{"formula": "hcp copper", "sg": "P63/mmc", "case": "(0001)-plane biaxial strain: +4.5%, cell clamped out of plane", "xc": "sX-LDA", "computed band gap [eV]": 0.00, "experiment": "unstrained Cu (phase not stated): band gap = 0 eV (a metal, no gap)"}
{"formula": "1T-palladium ditelluride", "case": "-1.5% equibiaxial strain in (10-10)", "xc": "PBEsol", "volume per atom [Å³/atom]": 23.7, "experiment": "unstrained PdTe2 (P-3m1): volume = 23.90 Å³/atom (113 K, diffraction)"}
{"formula": "Bi3SbSe2Te4", "sg": "Pm", "xc": "BEEF-vdW", "onset of the high-absorption region (α ≥ 10/μm) [eV]": 1.267, "R at 589 nm [%]": 63.67, "index of refraction n for 589 nm light": 5.838, "index of refraction n for 193 nm light": 1.299, "k (193 nm)": 0.861}
{"formula": "C18H10Cl2O2S2", "sg": "P-1", "case": "uniaxial strain ε = +0.75% along [100]", "xc": "r2SCAN+D3(BJ)", "energy difference ΔE with respect to the unstrained lattice [meV atom⁻¹]": 0.020, "σ_uniaxial (tensile > 0) [GPa]": 0.080}
{"formula": "LaCoIrAsP", "sg": "C222", "xc": "r²SCAN", "D_calc [g/cm3]": 9.235, "average nearest-neighbor distance [Å]": 2.484, "lattice constant a [Å]": 5.458, "unit cell dimension b [Å]": 11.95, "lattice constant c [Å]": 5.471, "mean distance d_avg of the 4 nearest atoms from the Co site [Å]": 2.346}
{"formula": "C7H6Bi2", "sg": "P21", "xc": "r2SCAN+D3(BJ)", "remark": "doubtful", "harmonic mean of the directional hole effective masses [mₑ]": 2.417}
{"formula": "α-AgSbS2", "sg": "C2/c", "case": "+2.4% biaxial strain in the (100) plane, other dimensions held", "xc": "PBEsol", "remark": "doubtful", "harmonic mean of the directional hole effective masses [mₑ]": 0.735}
{"formula": "VTaSi", "sg": "I4/mmm", "xc": "r²SCAN", "computed band gap [eV]": 0.00}
{"formula": "W2MoPt", "sg": "R-3m", "xc": "EAM (force field)", "volume per atom [Å³/atom]": 16.8}
{"formula": "Fe2Pd3Pt2Ni", "sg": "Pmm2", "xc": "EAM (force field)", "modulus of rigidity (Hill average) [GPa]": 58.96, "isotropic Young's modulus in the Voigt–Reuss–Hill (VRH) scheme [GPa]": 160.3, "Voigt-Reuss-Hill Poisson ratio ν_VRH": 0.359, "polycrystalline longitudinal sound velocity [km s⁻¹]": 4.453, "v_t (polycrystal) [km s⁻¹]": 2.085, "elastic-constant Debye temperature T_D [K]": 293.8}
{"formula": "OsO3", "sg": "P6/mmm", "xc": "HISS", "density of electronic states g(E) within roughly 0.2 eV on either side of the Fermi level [states/eV per atom]": 0.237, "average v_F [10⁵ m/s]": 7.872}
{"formula": "C10Br8", "sg": "P21/c", "xc": "PET-MAD-S 1.6+D3(BJ) (machine-learned potential)", "formation energy [eV per atom]": 0.11}
{"formula": "Sc8AsP3Te4", "sg": "R-3m", "xc": "r²SCAN", "formation energy [eV per atom]": -1.58}
{"formula": "MgZrIrCo", "sg": "F-43m", "xc": "LDA", "computed band gap [eV]": 0.00}
{"formula": "Ta3VNi2", "sg": "Fmm2", "xc": "PET-OMat-S (machine-learned potential)", "remark": "without LO-TO splitting", "highest Γ-point phonon frequency [1/cm]": 338}
{"formula": "MgZrS2", "sg": "P63/mmc", "case": "on the lattice of MgZrSe2", "xc": "r²SCAN", "bulk elastic modulus [GPa]": 57}
{"formula": "Ta2PdS6", "sg": "C2/m", "case": "+2% equibiaxial strain in (100)", "xc": "r2SCAN+D3(BJ)", "energy difference ΔE with respect to the unstrained lattice [meV atom⁻¹]": 6.306, "mean in-plane stress (negative in compression) [GPa]": 2.616}
{"formula": "YVNi2Sn2", "sg": "R3m", "xc": "r²SCAN", "volume per atom [Å³/atom]": 18.9}
{"formula": "SnPbHg6Se6Te2", "sg": "Pm", "xc": "TASK", "computed band gap [eV]": 0.00}
{"formula": "HfVO4", "sg": "I-4m2", "xc": "SevenNet-0 (machine-learned potential)", "remark": "without LO-TO splitting", "highest Γ-point phonon frequency [1/cm]": 574}
{"formula": "In4N2AsSb", "sg": "P3m1", "xc": "PBEsol", "formation energy [eV per atom]": 0.19}
{"formula": "TiCo4Ir", "sg": "F-43m", "xc": "mBEEF", "remark": "doubtful", "volume per atom [Å³/atom]": 11.9}
{"formula": "MnPdSeS3", "sg": "Cm", "case": "uniaxial strain ε = +1.6% along [010]", "xc": "PBEsol+DMFT", "long-time d-shell moment in the paramagnet (maximum over sites) [μB]": 3.228, "maximum equal-time d-shell moment [μB]": 3.461}
{"formula": "Ca2As2O7", "sg": "P-1", "xc": "MACE-MPA-0 (machine-learned potential)", "volume per atom [Å³/atom]": 15.0}
{"formula": "FePt3Co8", "sg": "P2/m", "xc": "PBEsol", "volume per atom [Å³/atom]": 11.8}
{"formula": "ordered Nb0.5Ta0.5S1.75Te0.25", "sg": "Pm", "xc": "rVV10", "formation energy [eV per atom]": -1.05}
{"formula": "LaNi4Ag", "sg": "F-43m", "case": "with the lattice vectors of LaPt4Ag", "xc": "HSE06", "density of electronic states g(E) within roughly 0.2 eV on either side of the Fermi level [states/eV per atom]": 0.397, "spin polarisation near the Fermi level [%]": -52.89, "largest local spin magnetic moment μ_spin [μB]": 0.769}
{"formula": "YScGaN3", "sg": "Imm2", "case": "pressurized to 10 GPa", "xc": "GW (G₀W₀@PBE)", "computed band gap [eV]": 1.69}
{"formula": "Au2AgCu2Zn2", "sg": "C2/m", "xc": "PET-OMAD-S (machine-learned potential)", "min. optical phonon freq. at Γ (imag. as negative) [1/cm]": 64.83}
{"formula": "SrCrF6", "sg": "Fm-3m", "xc": "PBEsol", "volume per atom [Å³/atom]": 18.7, "experiment": "SrCrF6 (R-3m): volume = 12.52 Å³/atom (diffraction)"}
{"formula": "ZrPdAl", "sg": "Imma", "xc": "PBEsol", "formation energy [eV per atom]": -0.75}
{"formula": "Cs2AlH4F", "sg": "P4/mmm", "xc": "PBEsol", "formation energy [eV per atom]": -0.85}